Computed values

According to r2SCAN, $\mathrm{Hf_{Nb}}$ in NbW$_2$Ge$_2$Si$_4$ (Fmm2) (1 in every 4 substituted) has a unit-cell edge length a of 4.620 Å, a unit-cell edge length b of 4.621 Å, a unit cell dimension c of 24.31 Å, a mean distance between the dopant and its 10 nearest neighbours of 2.752 Å and a relative change in volume per atom of 0.669 %. According to r2SCAN, $\mathrm{Sn_{In}}$ (site 5 of 5) in In$_5$Ga$_2$P$_4$As$_3$ (Cm) (1 in every 10 substituted) has a unit-cell edge length a of 18.10 Å, a unit-cell edge length b of 4.158 Å, a unit cell dimension c of 10.21 Å, a mean distance between the dopant and its 4 nearest neighbours of 2.626 Å and a relative change in volume per atom of 1.128 %. At the PBEsol level, $\mathrm{I_{Te}}$ (site 2 of 3) in Cd$_6$SeTe$_5$ (C2) (1 in every 15 substituted) shows a unit-cell edge length a of 7.642 Å, a unit-cell edge length b of 4.503 Å, a unit cell dimension c of 20.57 Å, a mean distance between the dopant and its 4 nearest neighbours of 3.077 Å and a relative change in volume per atom of 1.103 %. At the HSE06 level, $\mathrm{N_{O}}$ (3-fold site) in LuBiO$_4$ (C2/c) (1 in every 16 substituted) shows a unit-cell edge length a of 7.223 Å, a unit-cell edge length b of 11.06 Å, a unit cell dimension c of 5.198 Å, a mean distance between the dopant and its 3 nearest neighbours of 2.241 Å and a relative change in volume per atom of 1.083 %. At the r2SCAN level, C1 N2 Ta2 W1 (P1, #1) shows a unit-cell edge length a of 2.885 Å, a unit-cell edge length b of 5.164 Å and a unit cell dimension c of 5.228 Å. At the HSE06 level, $\mathrm{Nb_{Cu}}$ in beta-CuCNS (R3m) (1 in every 8 substituted) shows a unit-cell edge length a of 3.913 Å, a unit cell dimension c of 16.41 Å, an average distance from the impurity site to its closest neighbour of 2.042 Å and a relative change in volume per atom of 1.220 %. According to PBEsol, Li2PbGeCl6 (R3) has a unit-cell edge length a of 6.734 Å, a unit cell dimension c of 17.77 Å, a ρ of 3.615 g/cm3, an average nearest-neighbor distance of 2.506 Å and an average distance between Li and its 6 nearest neighbours of 2.562 Å. According to r2SCAN+D3(BJ), $\mathrm{Ga_{Sn}}$ (next to 3 S and 3 Se) in V$_2$Sn$_2$S$_5$Se$_3$ (Pm) (1 in every 4 substituted) has a unit-cell edge length a of 6.366 Å, a unit-cell edge length b of 3.478 Å, a unit cell dimension c of 11.60 Å, a mean distance between the dopant and its 6 nearest neighbours of 2.595 Å and a relative change in volume per atom of -1.001 %. At the r2SCAN level, α-cesium antimony chloride (P$\bar{3}$m1) shows a unit-cell edge length a of 7.631 Å and a unit cell dimension c of 9.326 Å. In experiments on it, a = 7.633, c = 9.345 Å. According to r2SCAN, Br substituting for Ru in RuAl2 (Fddd) (1 in 8) has a unit-cell edge length a of 4.716 Å, a unit-cell edge length b of 8.070 Å, a unit cell dimension c of 9.057 Å, a mean distance between the dopant and its 10 nearest neighbours of 2.763 Å and a relative change in volume per atom of 4.502 %. According to r2SCAN, Pb substituting for Cu in CuBS2 (I-42d) (25% Pb) has a unit-cell edge length a of 5.334 Å, a unit cell dimension c of 8.704 Å, a mean distance between the dopant and its 4 nearest neighbours of 2.694 Å and a relative change in volume per atom of 10.10 %. At the PBEsol level, Pu$_2$Ir$_3$Rh$_3$B$_4$ (P6/mmm) shows a unit-cell edge length a of 5.586 Å and a unit cell dimension c of 11.56 Å. According to r2SCAN, Bi substituting for Nb (site 3 of 3) in BaNb7O9 (P4/mmm) (1 in 14) has a unit-cell edge length a of 4.225 Å, a unit cell dimension c of 12.57 Å, a mean distance between the dopant and its 4 nearest neighbours of 2.365 Å and a relative change in volume per atom of 2.146 %. According to r2SCAN, $\mathrm{Si_{Sb}}$ in Hf$_4$C$_2$SbTe (P$\bar{6}$m2) (1 in every 4 substituted) has a unit-cell edge length a of 3.454 Å, a unit cell dimension c of 13.34 Å, a mean distance between the dopant and its 6 nearest neighbours of 2.912 Å and a relative change in volume per atom of -1.266 %. According to r2SCAN, $\mathrm{Y_{Mg}}$ in MgCdZnO$_3$ (C2/m) (1 in every 6 substituted) has a unit-cell edge length a of 14.03 Å, a unit-cell edge length b of 3.114 Å, a unit cell dimension c of 6.310 Å, a mean distance between the dopant and its 6 nearest neighbours of 2.277 Å and a relative change in volume per atom of 3.697 %. At the r2SCAN level, $\mathrm{I_{Se}}$ in Hf$_6$FeSe$_2$ (P31m) (1 in every 6 substituted) shows a unit-cell edge length a of 7.532 Å, a unit cell dimension c of 3.464 Å, a mean distance between the dopant and its 9 nearest neighbours of 2.946 Å and a relative change in volume per atom of 1.665 %. According to r2SCAN, B substituting for Zn (next to 4 Se) in Zn4SSe3 (Amm2) (1 in 16) has a unit-cell edge length a of 3.916 Å, a unit-cell edge length b of 7.965 Å, a unit cell dimension c of 11.03 Å, a mean distance between the dopant and its 4 nearest neighbours of 2.126 Å and a relative change in volume per atom of -1.883 %. According to PBEsol, SnGeSi$_3$ (C2/m) has a unit-cell edge length a of 6.979 Å, a unit-cell edge length b of 4.030 Å and a unit cell dimension c of 16.67 Å. According to r2SCAN, SrZn$_2$ (P6$_3$/mmc) has a unit-cell edge length a of 5.874 Å and a unit cell dimension c of 8.932 Å. At the r2SCAN+D3(BJ) level, Ga$_4$TeSe$_3$ (P2$_1$/m) shows a unit-cell edge length a of 6.638 Å, a unit-cell edge length b of 3.840 Å and a unit cell dimension c of 16.44 Å. At the r2SCAN level, Cd3HgTe4 (Amm2) shows a unit-cell edge length a of 4.658 Å, a unit-cell edge length b of 9.283 Å and a unit cell dimension c of 13.07 Å. According to r2SCAN, WRu2Ni2 (Fmm2) has a unit-cell edge length a of 3.751 Å, a unit-cell edge length b of 3.753 Å, a unit cell dimension c of 18.23 Å, a ρ of 13.03 g/cm3, an average nearest-neighbor distance of 2.579 Å and an average distance between W and its 12 nearest neighbours of 2.671 Å. At the r2SCAN level, BaAuPb$_6$ (P4/mmm) shows a unit-cell edge length a of 5.022 Å, a unit cell dimension c of 10.66 Å, a ρ of 9.740 g/cm3, an average nearest-neighbor distance of 3.185 Å and an average distance between Au and its 8 nearest neighbours of 3.051 Å. According to r2SCAN, Al$_{13}$Ge$_2$P$_{10}$Sb$_5$ (C2) (pair in the far arrangement) has a unit-cell edge length a of 12.71 Å, a unit-cell edge length b of 16.93 Å, a unit cell dimension c of 9.013 Å and a minimum distance between the two germanium atoms of 5.018 Å.